First-principles data

[DFT-LDA] SnPt₂Te₆, atomically thin sheet: calculated direct band gap = 0.715 eV
[SevenNet-l3i5 (machine-learned potential)] In3AlO6 in R3, +1.6% biaxial strain in the (0001) plane: mean atomic volume = 12.2 Å³/atom
[DFT (PBEsol)] Co3Ni3Sb2 in P4mm: magnetic moment per atom = 0.15 μB/atom
[PET-OMat-S (machine-learned potential)] Bi-IV in Cmce, +1% biaxial strain in the (001) plane: strain-induced change in total energy = 1.027 meV/atom, mean in-plane normal stress in the tension-positive convention = 0.484 GPa
[DFT (r2SCAN)] Te-I, under biaxial strain of -1% in the (0001) plane: conduction-band effective mass = 0.08 m0 [lab value: unstrained Te (P3121): electron mass = 0.08 m_e (density-of-states)]
[PET-OMAD-S (machine-learned potential)] PtCu in P4mm, [100] axis strained uniaxially by -1.5%: strain-induced change in total energy = 2.081 meV/atom, tension-positive uniaxial stress = -3.515 GPa
[PET-OMAD-S+D3(BJ) (machine-learned potential)] InAl₅Sb₆ in P3m1: ΔHf = -0.02 eV/atom
[PW91] TaNbV₂O₁₀ in Amm2: hole eff. mass (directional harmonic avg.) = 1.771 m0
[DFT (PBEsol)] HfSnO₄ in P4̄m2: hole eff. mass (directional harmonic avg.) = 1.721 m0
[DFT (PBE)] CdCr₂S₄ thiospinel, spin-unpolarized: unit-cell edge length a = 10.09 Å, ρ = 4.464 g cm⁻³, mean distance to the closest neighbouring atom = 2.382 Å [lab value: CdCr2S4 (spinel, Fd-3m): density = 4.26 g/cm³ (X-ray); CdCr2S4 (spinel, Fd-3m): a = 10.21 Å]
[PBE+D3(BJ)] W₂Mo₂SSe₇ in Cm, under biaxial strain of -0.75% in the (100) plane: hole eff. mass (directional harmonic avg.) = 0.930 m0, strain-induced change in total energy = 1.632 meV/atom, mean in-plane normal stress in the tension-positive convention = -1.808 GPa
[DFT (PBE)] ScZn3Ag4 in Im-3m: density of states at the Fermi energy = 0.506 states/eV per atom
[DFT (PBEsol)] BaCuTeF in P4/nmm: hole eff. mass (directional harmonic avg.) = 0.474 m0
[DFT (PBEsol)] Pr₂CuO₄ in I4/mmm, sheared by +1.2% between the [100] and [001] axes: magnetic moment per atom = 0.50 μB/atom
[PET-MAD-S 1.6 (machine-learned potential)] Ta₂SiGe in Pmmm: mean atomic volume = 16.2 Å³/atom
[DFT (PBEsol)] Ag₂TaNbO₆ in R3̄: ΔHf = -1.96 eV/atom
[DFT (PBE)] Ge₂SiC in Pmm2, external pressure of 3 GPa: density of electronic states g(E) within roughly 0.2 eV on either side of the Fermi level = 0.145 states/eV per atom
[DFT-LDA] Al₂CO in P6̄m2: mean atomic volume = 10.3 Å³/atom
[PET-OMAD-S (machine-learned potential)] PtZn in P6₃/mmc: mean atomic volume = 16.3 Å³/atom [lab value: PtZn (P4/mmm): volume = 14.40 Å³/atom (diffraction)]
[DFT-LDA] Pb₂SeTe in P4mm, [001] axis strained uniaxially by -0.5%: strain-induced change in total energy = 0.209 meV/atom, tension-positive uniaxial stress = -0.454 GPa
[PET-OMat-S (machine-learned potential)] Pb₃S₂Se in P2/m: Hill shear modulus = 24.92 GPa, Young's modulus (Voigt–Reuss–Hill average) = 64.09 GPa, VRH Poisson's ratio = 0.286, polycrystalline longitudinal elastic wave velocity vl = 3.322 km/s, transverse wave speed cT in a polycrystalline solid = 1.818 km/s, elastic-constant Debye temperature TD = 198.6 K
[PET-MAD-S 1.6+D3(BJ) (machine-learned potential)] In2AlAs3 in P3m1 (remark: without LO-TO splitting): highest Γ-point phonon frequency = 365 cm⁻¹
[DFT (PBEsol)] cubic CsCaBr₃ (remark: doubtful): hole eff. mass (directional harmonic avg.) = 1.281 m0
[DFT (PBE)] Li2PdIn in F-43m: mean atomic volume = 16.4 Å³/atom